First-principles data

Task: estimate the DFT-PBEsol result for tungsten incorporated on the niobium sublattice in Co8Nb2TaTi (No. 115) (1 in 4).
Answer: density of states within about 0.4 eV of the Fermi level 1.470 states/eV per atom, spin polarisation near the Fermi level -7.12 % and largest spin moment on one atom 0.284 μB

Q: What does DFT (LDA) give for the CrIr4(001) surface (No. 87) (9.4 Å film)?
A: The net moment is 0.28 μB per atom.

Q: What does r2SCAN+rVV10 give for CrBr2 (P42/mnm)?
A: The energy of formation is -1.18 eV per atom.
Experiment gives CrBr2 (monoclinic, C2/m) a formation enthalpy of -72.2 kcal/mol (298 K).

Task: estimate the r2SCAN+SOC result for a neutral indium antisite on the scandium site in In3Ru2Sc3 (No. 157) (24-atom cell).
Answer: density of states within about 0.4 eV of the Fermi level 0.639 states/eV per atom

Task: estimate the DFT-r2SCAN result for Cl substituting for S in Cu2GaAlS2Se2 (C2) (12.5% Cl).
Answer: calculated widest gap near the Fermi level 0.479 eV and calculated gap between filled and empty levels 0.334 eV

Q: What does OFR2 give for a neutral missing oxygen atom (next to 1 V) in Mo2O10RuV (No. 75) (28-atom cell) (remark: doubtful)?
A: The spin polarisation near the Fermi level is 41.92 % and the net spin moment of the cell is 3.563 μB.

Q: What does MACE-MPA-0 (machine-learned potential) give for Mg3InLa2PtLi (Cm)?
A: The energy of formation is -0.43 eV per atom.

Q: What does DD-r2SCANH give for Ga2In3N8Y3 (No. 6)?
A: The calculated widest gap near the Fermi level is 2.007 eV and the calculated gap between filled and empty levels is 2.007 eV.

Task: estimate the DFT-PBEsol result for Co6Ni2ScTi3 (No. 160).
Answer: density of states within about 0.4 eV of the Fermi level 1.275 states/eV per atom, spin polarisation near the Fermi level -16.97 % and largest spin moment on one atom 0.682 μB

Task: estimate the DFT-PBEsol result for Pb2STe (R-3m).
Answer: calculated widest gap near the Fermi level 0.380 eV and calculated gap between filled and empty levels 0.380 eV

Q: What does DFT-HSE06 give for MnWO4 (manganese(II) tungstate) (No. 2)?
A: The density of states within about 0.4 eV of the Fermi level is 0.057 states/eV per atom and the largest spin moment on one atom is 4.289 μB.
Measurements on MnWO4 (wolframite, monoclinic P2/c) find an ordered moment of 4.5 μB (for Mn, 9 K, neutron diffraction).

Q: What does HSE12 give for chlorine incorporated on the oxygen sublattice (site 3 of 3) in Ag9Ge2IO8 (No. 12) (1 in 16)?
A: The density of states within about 0.4 eV of the Fermi level is 0.045 states/eV per atom.

Task: estimate the SevenNet-0 (machine-learned potential) result for the AlMn2W(110) surface (No. 225) (8.3 Å film).
Answer: surface energy 2.31 J/m²

Task: estimate the DFT-HSE06 result for Ca4LaSr2 (No. 156) (remark: doubtful: it includes the strain energy of another functional's geometry).
Answer: energy of formation 0.06 eV per atom

Q: What does vdW-DF3-opt1 give for the (110) surface of Sr2Ta2O7 (strontium pyrotantalate) (No. 12) (5.6 Å film)?
A: The electron affinity is 2.79 eV.

Q: What does WC give for Co2AlGa3 (Pn-3m) (remark: doubtful: it includes the strain energy of another functional's geometry)?
A: The energy of mixing from CoAl2 and CoGa2 in the Fm-3m structure is -2.275 meV/atom.